Simulation summary

| Compound | Symmetry | Case | Method | Remark | Result | experimental value |
|---|---|---|---|---|---|---|
| ISbSi | P3m1 | - | rev-vdW-DF2 | - | average volume per atom 28.9 A^3/atom | - |
| AlGa$_2$P$_3$ | P3m1 | -0.5% biaxial strain parallel to (11$\bar{2}$0) | PBE0@PBE | - | computed direct band gap 3.316 eV | - |
| BaO$_2$Zn | P3$_1$21 | +0.75% biaxial strain parallel to (0001) | PBE | - | average volume per atom 17.7 A^3/atom | unstrained BaO2Zn (P3121): volume 16.84 Å³/atom (diffraction) |
| CuPt-type In$_{0.5}$Ga$_{0.5}$P | - | under biaxial strain of +1.5% in the (0001) plane, other dimensions fixed | MACE-MPA-0+D3(BJ) (machine-learned potential) | - | lowest optical phonon frequency at Γ (imaginary shown as negative) 67.34 cm-1 | - |
| Se$_2$V | - | two-dimensional structure | PBE | doubtful | net magnetization 0.23 μB per atom | - |
| AlGa$_2$In$_3$N$_6$ | P31m | - | PBE+D4 | - | computed direct band gap 0.530 eV | - |
| Ga$_2$GeS$_4$ | I$\bar{4}$m2 | - | MACE-MPA-0 (machine-learned potential) | - | ΔE$_f$ -0.32 eV atom⁻¹ | - |
| Cd$_2$MgTe$_3$ | P3m1 | -1% biaxial strain parallel to (0001) | PBEsol | - | unit-cell edge length a 4.538 Å; length of lattice vector c 11.29 Å; density 5.213 g/cc; average nearest-neighbor distance 2.789 Å; shortest Te–neighbor distance in the first coordination shell 2.776 Å; distance from tellurium to the furthest atom in its first coordination sphere 2.810 Å | - |
| C$_2$N$_3$Nb$_5$ | Immm | under biaxial strain of +2.4% in the (001) plane, other dimensions fixed | PET-OMAD-S (machine-learned potential) | - | strain energy 24.52 meV atom⁻¹; average in-plane stress (tensile positive) 14.28 GPa | - |
| As$_2$GePb | R3m | - | PET-OMAD-S+D3(BJ) (machine-learned potential) | without LO-TO splitting | highest Γ-point phonon frequency 281 cm-1 | - |
| MnRuPtCo | P4mm | - | PBE | not the ground state | density 12.70 g/cc; average nearest-neighbor distance 2.576 Å; unit-cell edge length a 2.720 Å; length of lattice vector c 7.251 Å; ⟨d⟩ from the Ru site to its 13 NNs 2.721 Å | - |
| wurtzite GaN | P63mc | - | LDA | - | lowest optical phonon frequency at Γ (imaginary shown as negative) 136.3 cm-1 | - |
| AlN$_3$Sc$_2$ | Immm | - | PET-OMAD-S+D3(BJ) (machine-learned potential) | - | E$_{rel}$ (reference: C2/m ordering, 44% unlike pairs) 20.95 meV atom⁻¹ | - |
| cubic perovskite Br$_3$CsSn | - | under biaxial strain of +1% in the (110) plane, other dimensions fixed | PBEsol | doubtful: the result may have an error that comes from the set-up or the analysis | electron effective mass 0.09 m₀ | - |
| hcp Sn | - | - | PBE | - | D(E) averaged from about 0.2 eV below to about 0.2 eV above E$_F$ 0.555 states/eV per atom | - |
| BrCCuSr$_2$ | P4/mmm | - | PBEsol | doubtful: it includes the strain energy of another functional's geometry | ΔE$_f$ -0.51 eV atom⁻¹ | - |
| ordered Hf$_{0.75}$Zr$_{0.25}$S$_{1.25}$Se$_{0.75}$ | Pm | +4.5% strain along the [100] axis, no transverse cell relaxation | LDA | - | m$_h$* (harmonic average over directions) 0.342 m₀; strain energy 18.65 meV atom⁻¹; uniaxial normal stress (compression negative) 5.958 GPa | - |
| O$_6$Pb$_2$SnZr | P4mm | under 7.5 GPa pressure | revPBE | doubtful: it includes the strain energy of another functional's geometry | enthalpy relative to the Fm$\bar{3}$m phase 0.39 meV atom⁻¹ | - |
| CNa$_6$Se | P$\bar{6}$m2 | - | PBE | - | density 2.045 g/cc; average nearest-neighbor distance 2.689 Å; unit-cell edge length a 4.924 Å; length of lattice vector c 8.854 Å; ⟨d⟩ from the Se site to its 11 NNs 3.201 Å | - |
| C$_6$Si$_5$V | P3m1 | FM spin arrangement | LDA | doubtful: it includes the strain energy of another functional's geometry | ΔE$_f$ -0.14 eV atom⁻¹ | - |
| orthorhombic BF$_4$Na | - | - | HSE06@PBE | - | computed band gap 10.35 eV | - |
| Cl$_6$CsLi$_4$Rb | C2/m | - | LDA | - | m$_h$* (harmonic average over directions) 1.204 m₀ | - |
| Si6GeSn5 | Cm | - | PBE+D3(BJ) | - | average volume per atom 27.9 A^3/atom | - |
| SeSn$_2$Te$_4$Zn$_3$ | Cm | - | MS2 | - | computed band gap 0.18 eV | - |
| TaWS3Se | P3m1 | -2% biaxial strain in the (0001) plane | PBE+D3(BJ) | - | average volume per atom 18.1 A^3/atom | - |
| EuHfO$_6$PbTi | F$\bar{4}$3m | - | PBE | - | largest single-site spin moment (m$_{max}$) 6.565 Bohr magnetons | - |
| BBe$_2$H$_2$KO$_3$ | R32 | - | LDA | - | electron effective mass 0.70 m₀ | - |
| ordered InGa$_{0.5}$Al$_{0.5}$O$_3$ | P$\bar{6}$m2 | -0.5% biaxial strain parallel to (0001) | GW (G0W0@PBE) | - | computed direct band gap 3.788 eV | - |
| BiK$_2$SbTe$_4$ | C2/m | - | PET-MAD-S 1.6 (machine-learned potential) | - | ΔE$_f$ -0.69 eV atom⁻¹ | - |
| FeMnNi$_2$ | P3m1 | in the FePtNi$_2$ lattice | PW91 | - | net magnetization 1.84 μB per atom | - |
| Fe3RhN | Pm-3m | -1.6% biaxial strain in the (111) plane | LDA | - | D(E) averaged from about 0.2 eV below to about 0.2 eV above E$_F$ 1.298 states/eV per atom; spin polarisation in the vicinity of the Fermi level -4.96 %; largest single-site spin moment (m$_{max}$) 1.716 Bohr magnetons; strain energy 7.076 meV atom⁻¹; average in-plane stress (tensile positive) -6.482 GPa | - |
| Mg$_2$O$_6$SnZr | P4/mmm | - | MACE-MPA-0 (machine-learned potential) | - | second-order elastic constant C$_{44}$ 41.29 GPa | - |